Computed values

| formula | symmetry | case | theory | remark | result | measured |
|---|---|---|---|---|---|---|
| wurtzite carborundum | - | uniaxially strained by -3% along [0001] | r²SCAN | - | a 3.083 Å; unit-cell parameter c 4.896 Å; crystal density 3.305 g/cm3; average nearest-neighbor distance 1.859 Å; shortest C–neighbor distance in the first coordination shell 1.859 Å; maximum distance from C to its first-shell neighbors 1.875 Å | unstrained SiC (2H (wurtzite), P63mc): a = 3.08, c = 5.05 Å; unstrained SiC (2H wurtzite, P63mc): density = 3.2 g/cm³ (single crystal, X-ray density, X-ray diffraction) |
| Ga₂In₂NSb₃ | No. 156 | - | r²SCAN | - | crystal density 5.661 g/cm3; average nearest-neighbor distance 2.516 Å; a 4.233 Å; unit-cell parameter c 14.14 Å; mean bond length between the N site and its 4 nearest neighbours 2.389 Å | - |
| caesium iodide | No. 194 | - | HSE | - | a 5.391 Å; unit-cell parameter c 9.486 Å; crystal density 3.614 g/cm3; average nearest-neighbor distance 3.913 Å | CsI (CsCl structure, Pm-3m): density = 4.525 g/cm³ |
| BiSbAlS₄Cl | No. 8 | - | HSE06+D3(BJ) | - | ΔHf -0.86 eV per atom | - |
| GeSi₄ | No. 119 | - | r²SCAN | - | volume 20.6 Å³ per atom | - |
| Tl2MnSnTe4 | I-42m | - | GGA-PBEsol | - | ΔHf -0.16 eV per atom | - |
| Zn₂SiGeSb₄ | No. 82 | - | r²SCAN | - | crystal density 5.334 g/cm3; average nearest-neighbor distance 2.614 Å; a 6.091 Å; unit-cell parameter c 12.06 Å; mean nearest-neighbour (NN) distance of germanium for a coordination number of 4 2.657 Å; mean nearest-neighbour (NN) distance of silicon for a coordination number of 4 2.599 Å | - |
| Ni5SnSb | P4/mmm | - | HSE | - | computed band gap Eg 0.00 eV | - |
| Ir₂HfSi₂ | No. 139 | keeping the HfNi₂Si₂ lattice | r²SCAN | - | average nearest-neighbor distance 2.345 Å; mean bond length between the Ir site and its 4 nearest neighbours 2.288 Å | - |
| TiZrTe₄ | No. 10 | +2.4% (100) biaxial strain | r2SCAN+D3(BJ) | - | a 6.515 Å; b lattice parameter 3.980 Å; unit-cell parameter c 6.899 Å; crystal density 6.030 g/cm3; average nearest-neighbor distance 2.822 Å; shortest Te–neighbor distance in the first coordination shell 2.805 Å | TiZrTe4 (P2/m): c = 6.55 Å (X-ray diffraction, on the paper's own axes) |
| GaAg₂SrSi | No. 107 | - | r2SCAN-L | - | ΔHf -0.28 eV per atom | - |
| SnHgLi₂SeTe₃ | No. 8 | uniaxially strained by +1.6% along [010] | HSE | - | volume 31.2 Å³ per atom | - |
| BiNaTe₂ | No. 166 | - | r²SCAN | - | volume 33.0 Å³ per atom | - |
| Ga₃Cu₂La | No. 191 | -0.8% (101̄0) biaxial strain | r²SCAN | - | electronic DOS in a window of about ±0.2 eV centered on the Fermi energy 0.285 states/eV per atom; strain energy per atom 1.306 meV per atom; direction-averaged in-plane stress σip (positive for tension) -1.429 GPa | - |
| In₃RhMg₂ | No. 166 | - | rev-vdW-DF2 | - | electronic DOS in a window of about ±0.4 eV centered on the Fermi energy 0.402 states/eV per atom | - |
| ReFe4 | I4/mmm | - | r²SCAN | without LO-TO splitting | highest-frequency Γ mode without LO–TO splitting 330 1/cm | - |
| AlGa₄AgSe₈ | No. 111 | - | HSE | without LO-TO splitting | highest-frequency Γ mode without LO–TO splitting 367 1/cm | - |
| Hf₃SrBaS₈ | No. 8 | - | HSE | - | computed band gap Eg 2.59 eV | - |
| Al₂BeTe₃Se | No. 1 | uniaxially strained by +1.5% along [100] | r²SCAN | - | min. optical phonon freq. at Γ (imag. as negative) 78.37 1/cm; average ε∞ 6.748; n∞ (orientational average) 2.598 | - |
| NbTaSrCa₃O₉ | No. 156 | - | r²SCAN | - | computed band gap Eg 3.59 eV | - |
| ZnSnSb2 | I-42d | -0.75% biaxial strain in the (110) plane | optB88-vdW | - | strain energy per atom 0.934 meV per atom; direction-averaged in-plane stress σip (positive for tension) -0.623 GPa | - |
| Al₄SrBaO₈ | No. 1 | - | GGA-PBEsol | - | crystal density 3.835 g/cm3; average nearest-neighbor distance 1.873 Å; a 5.132 Å; b lattice parameter 5.160 Å; unit-cell parameter c 8.641 Å; mean nearest-neighbour (NN) distance of strontium for a coordination number of 5 2.596 Å | - |
| Cs2RbNbSe3Te | Cm | - | HSE | - | volume 42.0 Å³ per atom | - |
| rock-salt scandium monoselenide | No. 225 | -0.75% (110) biaxial strain | r²SCAN | - | volume 20.2 Å³ per atom | unstrained ScSe (Fm-3m): volume = 20.09 Å³/atom (diffraction) |